DFT results

(10-10) MAX-phase V₂GaN surface
functional: PET-MAD, on structures that it relaxed and DFT didn't
remark: on (10−10), next to Ga and V
H₂ dissociation final-state energy EFS (adjacent fragments, ML potential energies and geometries): -0.27 eV

Be₈Ge₈SbAs₃P₁₂ (C2)
functional: r2SCANh
theoretical E_gap with SO coupling: 1.30 eV
calculated density: 3.91 g/cm³
formation energy ΔEcp relative to the most competing phases: 19 meV/atom

Hf6C5N (C2/m)
functional: r²SCAN
mean atomic volume: 12.3 A^3/atom

PtGa₃(NO₂)₄(NO₃)₁₆ (C2)
functional: r2SCAN+rVV10
theoretical band-gap energy: 1.14 eV

Sm₈ZrPd₇Sb₁₆ (I-4m2)
functional: r²SCAN
formation enthalpy: -0.92 eV per atom

BaMgTe₂ (Pnma)
functional: r2SCAN+rVV10
formation enthalpy: -1.54 eV per atom

CaAgZn (C2/m)
functional: OFR2
magnetization M: 0.00 μB per atom

(001) Ti₃Co₂ surface (P4/mmm), spin-unpolarized
functional: r²SCAN
E_surf: 2.02 J/m^2

Mn₁₆SbO₃₁ (Cm)
functional: r2SCAN+U
mean atomic volume: 9.9 A^3/atom

Bi7Zn16GaV8O48 (P1)
functional: r²SCAN
calculated density: 6.02 g/cm³
formation energy ΔEcp relative to the most competing phases: 22 meV/atom
atomisation energy per atom: 4.63 eV per atom

perovskite PrGaO₃
functional: r²SCAN
G: 90 GPa
elastic modulus (E): 231 GPa

Zn2Sn2As3P (C2), (11-1) surface
functional: r²SCAN
E_surf: 0.70 J/m^2

Ga8Al7BiAs8P8 (P1)
functional: r2SCANh
mean atomic volume: 22.1 A^3/atom

(110) CrB-type NiB surface, spin-unpolarized
functional: r2SCAN+rVV10
work function φ: 4.88 eV

Gd2Mg3Cd (P63/mmc)
functional: r²SCAN
calculated density: 5.41 g/cm³
formation energy ΔEcp relative to the most competing phases: 2 meV/atom
atomisation energy per atom: 2.57 eV per atom
total density of states (TDOS) at EF: 0.94 per eV per atom

Ti₃SiN₂ (P6₃/mmc)
functional: GGA-PBEsol
calculated density: 4.98 g/cm³
formation energy ΔEcp relative to the most competing phases: 12 meV/atom
total density of states (TDOS) at EF: 0.38 per eV per atom

Na₂HgSnS₄ (I-4)
functional: r2SCAN+rVV10
elongation of the equilibrium crystal shape: 1.01
flatness of the Wulff construction: 1
Wulff-shape surface energy Σγ_hkl A_hkl/ΣA_hkl: 0.39 J/m^2
E_form (5 nm NP): -0.704 eV per atom
equilibrium morphology sphericity: 0.91
area fraction of {001} facets in the Wulff shape: 6.6 %

ScTi₂VC₄ (Cmmm)
functional: r²SCAN
G: 179 GPa
elastic modulus (E): 434 GPa

Ca₃Al₂O₆ (I4/mmm)
functional: PBEsol ΔSCF, scaled to measurement
estimated E_abs (Ce³⁺, lowest 4f→5d): 1.73 eV

wulfenite (PbMoO₄)
functional: r2SCAN+rVV10
magnetization M: 0.00 μB per atom

AgRuTe₄ (P2/m)
functional: r²SCAN
theoretical band-gap energy: 0.00 eV

SrRh₃Ga₂ (P6/mmm)
functional: r²SCAN
formation enthalpy: -0.70 eV per atom

(111) ZrCu₄Ag surface (F-43m)
functional: the study of adsorption in HSE06 (starting from r2SCAN's structures)
energy of sulfur adsorption with the Heyd–Scuseria–Ernzerhof (HSE06) functional: -2.613 eV

(100) BiInO₃ surface (Pna2₁)
functional: r²SCAN
ΔE_H* (anion site): -0.32 eV

YCuZnAs2 (P3m1)
functional: r2SCAN+rVV10
G: 34 GPa
elastic modulus (E): 91 GPa

(10-11) La₂Al₁₇ surface (R-3m)
functional: r²SCAN
work function φ: 3.77 eV

(120) La₉In₄ surface (I4/m)
functional: r²SCAN
work function φ: 3.02 eV

pyrite-type MgSe₂
functional: r2SCAN+rVV10
formation enthalpy: -1.00 eV per atom

Nb2PdSn (Immm)
functional: r²SCAN
formation enthalpy: -0.32 eV per atom

(001) Ho₃Cu₇Si₄ surface (C2/m)
functional: r²SCAN
work function φ: 3.89 eV

Cu₈Sn₃AsS₁₂ (P1)
functional: B3LYP
mean atomic volume: 21.3 A^3/atom

Cr2O3 (R-3c)
functional: r²SCAN
mean atomic volume: 9.6 A^3/atom
experimental value: volume = 9.64 Å³/atom (diffraction)